Calculated properties

We ran DFT (PBEsol) on Nb4C3Hf (space group P63/mmc) (+1.5% biaxial strain in the (0001) plane) and found that its density of states within about 0.4 eV of the Fermi level is 0.598 states/eV per atom, its energy relative to the unstrained cell is 8.385 meV/atom and its mean in-plane stress, positive in tension is 6.967 GPa. When FeRe₂CSn (space group P4/mmm) is calculated with revPBE (remark: not the ground state), the density of states within about 0.2 eV of the Fermi level is 0.815 states/eV per atom, the spin polarisation near the Fermi level is -28.17 % and the largest spin moment on one atom is 1.620 μB. When wurtzite GaAs (space group P6₃mc) is calculated with DFT (PBE), the volume is 24.0 Å³ per atom. In the lab, GaAs (F-43m) shows a volume of 22.59 Å³/atom (diffraction). When Ta₃NbSi₄ (space group Pmmm) is calculated with DFT (PBEsol), the formation energy is -0.33 eV per atom. We ran DFT (PBEsol) on pre-perovskite PbTiO3 (space group I4/m) (+3% biaxial strain in the (001) plane) and found that its lattice constant a is 12.76 Å, its lattice constant c is 3.718 Å, its density is 6.651 g/cm³, its mean distance to the nearest neighbour is 1.918 Å, its shortest distance from Ti to its first shell of neighbours is 1.774 Å and its longest distance from Ti to its first shell of neighbours is 1.932 Å. Experimentally, unstrained PbTiO3 (P4mm) has a density of 7.9 g/cm³ (single crystal). Experimentally, unstrained PbTiO3 (I4/m) has a = 12.385, c = 3.82 Å (293 K, diffraction). When Ge₃Br₂I₄ (space group P3̄m1) (-1% biaxial strain in the (0001) plane) is calculated with HSE06@PBE, the calculated band gap is 1.79 eV. When Eu2HgCd (space group Fm-3m) (on the lattice of Eu2HgIn) is calculated with DFT (PBE), the mean distance to the nearest neighbour is 3.396 Å and the mean distance from the Cd site to its 8 nearest neighbours is 3.396 Å. We ran DFT (PBE) on GaIn₆Sb₇ (space group R3m) (+1.6% biaxial strain in the (0001) plane) and found that its strain normal to the (0001) plane is -0.868 %. We ran DFT (PBEsol) on indite (In₂FeS₄) (+3.6% uniaxial strain along [001], other dimensions held) and found that its density of states within about 0.4 eV of the Fermi level is 0.388 states/eV per atom, its spin polarisation near the Fermi level is -94.97 %, its largest spin moment on one atom is 3.120 μB, its energy relative to the unstrained cell is 8.997 meV/atom and its uniaxial stress, positive in tension is 3.721 GPa. When SnSiGe₂ (space group P3m1) (+3% biaxial strain in the (0001) plane) is calculated with DFT (PBE), the density of states at the Fermi level is 0.076 states/eV per atom, the energy relative to the unstrained cell is 18.57 meV/atom and the mean in-plane stress, positive in tension is 3.606 GPa. When ZnGe₄S₅ (space group I4/mmm) is calculated with PET-OMat-S (machine-learned potential), the volume is 20.0 Å³ per atom. When ScLaO₃ (space group P3m1) (at 16 GPa) is calculated with r2SCAN meta-GGA, the calculated band gap is 4.17 eV. As measured, ScLaO3 (Pnma) at ambient pressure has a band gap of 6.0 eV (onset of optical conductivity).